When wurtzite GaAs (P63mc) is calculated with PBEsol+D3(BJ), the elastic Debye temperature is 328.1 K. In experiments on GaAs (cubic, F-43m), the Debye temperature is 345 K (300 K). We ran MS2 on Ti2NBr (P-6m2) and found that its density of states within about 0.2 eV of the Fermi level is 0.588 states/eV per atom and its mean Fermi velocity is 2.708 10⁵ m/s. When IrWO5 (Amm2) is calculated with DFT-PBEsol, the lattice constant a is 3.757 Å, the lattice constant b is 3.907 Å, the lattice constant c is 12.30 Å, the density is 8.385 g/cm³ and the mean distance to the nearest neighbour is 1.885 Å. We ran DFT (LDA) on ordered Mg0.5Zn0.5Se (R3m) (remark: without LO-TO splitting) and found that its highest zone-center phonon is 303 cm-1. We ran DFT-PBEsol on YAl3N4 (Pmmm) and found that its volume is 10 Å³/atom. When ordered LiBr0.5Cl0.5 (Imma) is calculated with LAK (remark: doubtful: it includes the strain energy of another functional's geometry), the formation energy is -2.0 eV/atom. When WZrS2Se2 (P3m1) is calculated with rev-vdW-DF2, the density of states within about 0.2 eV of the Fermi level is 0.329 states/eV per atom. When an atomically thin sheet of GeI2 is calculated with WC, the hole mass (harmonic mean over directions) is 0.884 m_e. When Ta4Nb3C7 (R-3m) (+2% biaxial strain in the (0001) plane) is calculated with DFT-PBE, the strain normal to the (0001) plane is -1.396 %. When Au3In2 (P-3m1) is calculated with vdW-DF-cx, the density of states within about 0.2 eV of the Fermi level is 0.291 states/eV per atom. When Cr4GaB2C (P63/mmc) is calculated with DFT-PBE, the largest spin moment on one atom is 0.000 μB. When lanthanum lutetium aluminum oxide (LaLuAl2O6) (P4/mmm) is calculated with r2SCAN+D3(BJ)-ATM (remark: doubtful), the hole mass (harmonic mean over directions) is 0.871 m_e. When yttrium nickel phosphide (YNiP) (P63/mmc) is calculated with DFT-PBE, the lattice constant a is 3.891 Å and the lattice constant c is 15.49 Å. When Al4PAs2Sb (P3m1) (lattice parameters set to Ga4PAs2Sb values) is calculated with GFN1-xTB (tight binding), the bulk modulus is 38 GPa. We ran PBE+D3(BJ) on ScIn2P2As (P-6m2) and found that its volume is 27 Å³/atom. When NdFeSn4 (I4/mcm) is calculated with DFT-PBE, the lattice constant a is 6.593 Å and the lattice constant c is 13.77 Å. When yttrium scandium titanium oxide (YScTi2O6) (P-3m1) is calculated with DFT-PBEsol, the calculated band gap is 0.0 eV. When magnetite (Fe3O4) (under 6 GPa) is calculated with DFT-PBE, the magnetic moment is 0.6 μB/atom. Measurements on Fe3O4 (inverse spinel, Fd-3m) at ambient pressure find a saturation moment per atom of 0.586 μB (low temperature). We ran DFT-PBEsol on CdHgZn2S4 (P3m1) and found that its hole mass (harmonic mean over directions) is 0.255 m_e. We ran DFT-PBEsol on barium lead niobium oxide (BaPbNb2O6) (P4mm) ((001) in-plane biaxial strain of -1%) and found that its volume is 13 Å³/atom. When aluminum antimonide (AlSb) is calculated with DFT-r2SCAN (remark: without LO-TO splitting), the highest zone-center phonon is 315 cm-1. Experimentally, it has a highest zone-centre phonon of 319 cm⁻¹ (infrared reststrahlen reflectivity). When SnW2SiO8 (Imm2) is calculated with LAK (remark: doubtful: it includes the strain energy of another functional's geometry), the formation energy is -2.0 eV/atom. When ordered Mg0.5Cd0.5S (P3m1) (uniaxially strained by -1% along [1-100]) is calculated with DFT-PBE, the volume is 24 Å³/atom. When HgZn3S4 (Pm) (+2% biaxial strain in the (010) plane) is calculated with PET-OMAD-S (machine-learned potential), the lowest optical phonon at the zone centre (negative if imaginary) is 34.55 cm⁻¹. When CaCdZnS3 (P3m1) is calculated with DFT-PBE, the lowest optical phonon at the zone centre (negative if imaginary) is 31.46 cm⁻¹, the mean electronic relative permittivity is 5.241 and the long-wavelength refractive index (mean over directions) is 2.289. We ran DFT (LDA) on zirconium telluride (ZrTe2) (P-3m1) (lattice parameters set to IrTe2 values) and found that its density of states within about 0.2 eV of the Fermi level is 0.419 states/eV per atom and its mean Fermi velocity is 4.500 10⁵ m/s. When SrBiFeMnO6 (R3) (uniaxially strained by -1.5% along [0001]) is calculated with DFT-PBE, the calculated band gap is 0.2 eV. We ran PET-OMat-S (machine-learned potential) on Zn6B2C3O3 (Pmm2) and found that its volume is 12 Å³/atom. We ran rev-vdW-DF2 on GeY2Sb2Te7 (P3m1) and found that its density is 5.997 g/cm³, its mean distance to the nearest neighbour is 3.009 Å, its lattice constant a is 4.298 Å, its lattice constant c is 24.01 Å and its mean distance from the Y site to its 6 nearest neighbours is 3.073 Å. We ran DFT-PBEsol on Ge2Si (P3m1) (uniaxially strained by -1.5% along [11-20]) and found that its lattice constant a is 3.958 Å, its lattice constant c is 19.41 Å, its density is 4.414 g/cm³, its mean distance to the nearest neighbour is 2.405 Å, its shortest distance from Si to its first shell of neighbours is 2.386 Å and its longest distance from Si to its first shell of neighbours is 2.418 Å. We ran DFT-PBE on CSi3 (P3m1) (+0.5% uniaxial strain along [0001]) and found that its volume is 15 Å³/atom. We ran DFT-PBE on CdMg3S2Se2 (Cmm2) ((001) in-plane biaxial strain of -0.75%) and found that its calculated band gap is 2.2 eV.